Calculated properties

## cubic Ca2 O1 Sc6 in Fm-3m
r²SCAN results
density: 2.757 g/cm^3
mean NN distance: 2.517 Å
unit cell dimension a: 9.588 Å
average Ca-site bond length (12 nearest neighbors): 3.392 Å

## CaScLi2Ga2 in P-3m1
r²SCAN results
enthalpy of formation: -0.4 eV/atom

## orthorhombic In1 O4 V1 in Cmcm
LDA results
remark: doubtful: it includes the strain energy of another functional's geometry
enthalpy of formation: -2.3 eV/atom

## hexagonal Te1 Zn1 in P6_422, -1.6% uniaxial strain along [1-100]
GLLB-SC results
calculated direct gap E_g,dir: 0.962 eV
experiment: unstrained Te1 Zn1 (F-43m): band gap 2.2 eV (approximate)

## tetragonal C1 N1 Ru2 W2 in I-4m2
PBEsol results
calculated bandgap: 0.0 eV

## Cr2InGaO8 in Imm2
HSE06 results
maximum site-projected spin moment: 1.200 Bohr magnetons

## orthorhombic As3 Cs4 Mg2 P1 Zn2 in Fmm2
OFR2 results
remark: doubtful: it includes the strain energy of another functional's geometry
enthalpy of formation: -0.6 eV/atom

## monoclinic Ba4 Cl1 F7 in Pm
BLYP+D3 results
volume: 21 Å3/atom

## rhombohedral C5 Mo2 Si3 in R3m, -1.5% uniaxial strain along [0001]
r²SCAN results
strain averaged over the two transverse directions: 0.316 %

## trigonal Al3 As6 Ga2 In1 in P3m1
HSE06 results
calculated bandgap: 1.4 eV

## GeSi3 in P3m1, at 8 GPa
PBEsol results
remark: without LO-TO splitting
maximum zone-center phonon frequency (no LO-TO splitting): 534 cm⁻¹
experiment: Si0.75Ge0.25 (diamond-type random alloy, Fd-3m): highest zone-centre phonon 502 cm⁻¹ (film, 300 K, Raman scattering)

## orthorhombic As1 Bi1 Sr4 in Cmcm
PBEsol results
arithmetic mean of the Voigt and Reuss shear moduli: 20.09 GPa
E_VRH: 49.18 GPa
ν_H: 0.224
aggregate compressional wave velocity V_P: 3.345 km/s
polycrystalline shear wave velocity: 1.996 km/s
Debye temperature from elastic constants: 201.4 K